First-principles data

## TaNbO5 in Pm, +1.5% biaxial strain in the (001) plane
MACE-MPA-0 (machine-learned potential) results
average volume per atom: 14.6 Å³ per atom

## PbSi5N8 in I-4
DFT (PBE) results
average volume per atom: 10.9 Å³ per atom

## CdSiN2 in R3m, at 8 GPa
MACE-MPA-0 (machine-learned potential) results
average volume per atom: 11.9 Å³ per atom

## YGaAlN3 in Cm, under uniaxial strain of -1.5% in the [001] direction
DFT (PBE) results
average volume per atom: 13.0 Å³ per atom

## ordered Ge0.25Si0.75O2 in C2, +1.2% biaxial strain parallel to (001)
PET-OMAD-S (machine-learned potential) results
average volume per atom: 15.1 Å³ per atom

## PdCo5 in P-6m2
MEAM (force field) results
average volume per atom: 11.8 Å³ per atom

## PbCaTi2O6 in P4/mmm, external pressure of 3 GPa
PET-OMat-S (machine-learned potential) results
average volume per atom: 11.9 Å³ per atom

## Ga2O3 in P-3m1
DFT (PBE) results
average volume per atom: 11.7 Å³ per atom
expt.: Ga2O3 (C2/m): volume = 10.44 Å³/atom (273 K, diffraction)

## Ni2TiO4 in Fd-3m, external pressure of 10 GPa
MACE-MPA-0 (machine-learned potential) results
average volume per atom: 10.2 Å³ per atom

## zinc-blende SnSb
SCAN results
average volume per atom: 39.2 Å³ per atom
expt.: SnSb (Fm-3m): volume = 28.79 Å³/atom (diffraction)

## cubic spinel CdIn2O4
vdW-DF-cx results
average volume per atom: 14.2 Å³ per atom
expt.: volume = 13.75 Å³/atom (diffraction)

## MoNbCo6 in P4/mmm
DFT (PBEsol) results
average volume per atom: 11.3 Å³ per atom

## NbWMoC3 in P-6m2, P-6m2 ordered phase, 14% dissimilar pairs
DFT (PBE) results
average volume per atom: 10.8 Å³ per atom

## ErNi4Ag in F-43m, -1.5% biaxial strain parallel to (001)
PET-OMat-S (machine-learned potential) results
average volume per atom: 13.7 Å³ per atom

## HfGe2SiO8 in Pmmm
DFT (PBE) results
average volume per atom: 10.1 Å³ per atom

## Cd5ZnSe6 in P-3m1
DFT (PBEsol) results
average volume per atom: 21.5 Å³ per atom

## ZrSi4GeN8 in I-4, +1.6% biaxial strain parallel to (001)
r2SCAN meta-GGA results
average volume per atom: 10.8 Å³ per atom

## LuHf2TaO8 in I-4
MACE-MPA-0 (machine-learned potential) results
average volume per atom: 11.5 Å³ per atom

## SnWO5 in Pm, at 10 GPa
DFT (PBEsol) results
average volume per atom: 12.4 Å³ per atom

## FeNiBP in Pm, external pressure of 8 GPa
DFT (PBEsol) results
average volume per atom: 9.2 Å³ per atom

## TiTaNbC3 in P3m1
DFT (PBE) results
average volume per atom: 11.0 Å³ per atom

## ordered Hf1.5Zr0.5Mo0.5W0.5N3 in R3, +2.4% biaxial strain parallel to (0001)
DFT (PBEsol) results
average volume per atom: 11.5 Å³ per atom

## beta-LiAl in Fd-3m
rSCAN results
average volume per atom: 16.0 Å³ per atom

## ordered In0.625Al0.375N in P3m1, +0.8% biaxial strain parallel to (0001)
PET-OMat-S (machine-learned potential) results
average volume per atom: 14.1 Å³ per atom

## SrIn2As2 in P63/mmc
r2SCAN meta-GGA results
average volume per atom: 28.6 Å³ per atom

## rutile TaO2 in P42/mnm, -0.5% biaxial strain parallel to (001)
DFT (PBE) results
average volume per atom: 11.9 Å³ per atom
expt.: unstrained TaO2 (I41/a): volume = 11.31 Å³/atom (diffraction)

## GdCu in Pm-3m, external pressure of 4 GPa
CHGNet 0.3.0 (machine-learned potential) results
average volume per atom: 20.4 Å³ per atom
expt.: GdCu (Pm-3m) at ambient pressure: volume = 21.47 Å³/atom (diffraction)

## SiO2 in P6322
BKS (force field) results
average volume per atom: 16.9 Å³ per atom
expt.: SiO2 (P3221): volume = 12.58 Å³/atom (298 K, diffraction)

## BaSrFeH6 in F-43m
LAK results
average volume per atom: 12.9 Å³ per atom

## NaNiSe2 in C2/c, +1% biaxial strain parallel to (001)
PET-OMat-S (machine-learned potential) results
remark: doubtful: it relaxed to a cell whose proportions differ from the given one's by over 8%
average volume per atom: 21.8 Å³ per atom

## KGaSe2 in I-42d, +0.8% biaxial strain parallel to (001)
r2SCAN meta-GGA results
average volume per atom: 28.9 Å³ per atom

## NbMoS3Se in P3m1
PBE+D3(BJ) results
average volume per atom: 18.5 Å³ per atom